Computed values

When orthorhombic ordered Cd0.5Mg0.125Hg0.125Zn0.25Te [Imm2, #44] is calculated with PBEsol, the formation enthalpy is -0.40 eV atom⁻¹.

We ran r²SCAN+rVV10 on ZrPd3 [I4/mmm] (remark: doubtful: it includes the strain energy of another functional's geometry) and found that its formation enthalpy is -0.81 eV atom⁻¹. Experimentally, ZrPd3 (P63/mmc) has a formation enthalpy of -338 kJ/mol.

We ran PBEsol on monoclinic ordered Zr0.75Ti1.25Si [Pm, #6] and found that its formation enthalpy is -0.73 eV atom⁻¹.

We ran PET-OMAD-S+D3(BJ) (machine-learned potential) on CdPbHg2Zn2S6 [P1] and found that its formation enthalpy is -0.50 eV atom⁻¹.

When tetragonal Li2YLuS4 [I-4m2, #119] is calculated with PET-OMAD-S (machine-learned potential), the formation enthalpy is -1.82 eV atom⁻¹.

We ran r²SCAN+D3(BJ) on trigonal ZnRe2O8 [P-3m1, #164] and found that its formation enthalpy is -1.66 eV atom⁻¹.

When monoclinic Ca2PdAu [P21/m, #11] is calculated with PBEsol, the formation enthalpy is -0.72 eV atom⁻¹.

When monoclinic Y2RhSn [P21/m, #11] is calculated with HSE06 (remark: doubtful: it includes the strain energy of another functional's geometry), the formation enthalpy is -0.95 eV atom⁻¹.

When Pt7Cu2 [P-31m] is calculated with PBEsol, the formation enthalpy is -0.08 eV atom⁻¹.

We ran PET-MAD-S 1.6 (machine-learned potential) on Ba5Sr4 [I4/mmm] and found that its formation enthalpy is 0.00 eV atom⁻¹.

We ran MS-B86bl on orthorhombic V2Pd3 [Cmcm, #63] (remark: doubtful: it includes the strain energy of another functional's geometry) and found that its formation enthalpy is -0.24 eV atom⁻¹.

When trigonal TiNb2Ru3 [P-3m1, #164] is calculated with vdW-DF3-opt1 (remark: doubtful: it includes the strain energy of another functional's geometry), the formation enthalpy is -0.36 eV atom⁻¹.

When trigonal YCu3P2 [P-3m1, #164] is calculated with PBEsol, the formation enthalpy is -0.63 eV atom⁻¹.

When trigonal MgPb3Sn2Se6 [P3m1, #156] is calculated with PET-OMAD-S (machine-learned potential), the formation enthalpy is -0.61 eV atom⁻¹.

When tetragonal Co4NiSi10 [I4/mmm, #139] is calculated with HSE06, the formation enthalpy is -0.36 eV atom⁻¹.

When triclinic ordered CoPTe0.625Se0.375 [P1, #1] is calculated with r2SCAN, the formation enthalpy is -0.35 eV atom⁻¹.

When rhombohedral ordered Lu2Zr0.5Ti1.5O7 [R-3m, #166] is calculated with MACE-MPA-0 (machine-learned potential), the formation enthalpy is -3.53 eV atom⁻¹.

We ran HSE06+D3(BJ) on monoclinic Zr3TaSe8 [C2/m, #12] (remark: doubtful: it includes the strain energy of another functional's geometry) and found that its formation enthalpy is -1.34 eV atom⁻¹.

We ran rev-vdW-DF2 on monoclinic ordered PbSn3Se3.5S0.5 [Cm, #8] and found that its formation enthalpy is -0.50 eV atom⁻¹.

When tetragonal Ni3CuAl2 [P4/mmm, #123] is calculated with LDA, the formation enthalpy is -0.50 eV atom⁻¹.

When tetragonal AgCu2Al [P4mm, #99] is calculated with r2SCAN, the formation enthalpy is -0.06 eV atom⁻¹.

We ran AM05 on orthorhombic ordered FeCoPd2As1.5P0.5 [Fmm2, #42] (remark: doubtful: it includes the strain energy of another functional's geometry) and found that its formation enthalpy is -0.42 eV atom⁻¹.

We ran PET-OMat-S (machine-learned potential) on tetragonal Ag3Ga2AlSe6 [I-4, #82] and found that its formation enthalpy is -0.51 eV atom⁻¹.

We ran MS-B86bl on tetragonal Fe2RhAu [I4/mmm, #139] (remark: doubtful: it includes the strain energy of another functional's geometry) and found that its formation enthalpy is -0.06 eV atom⁻¹.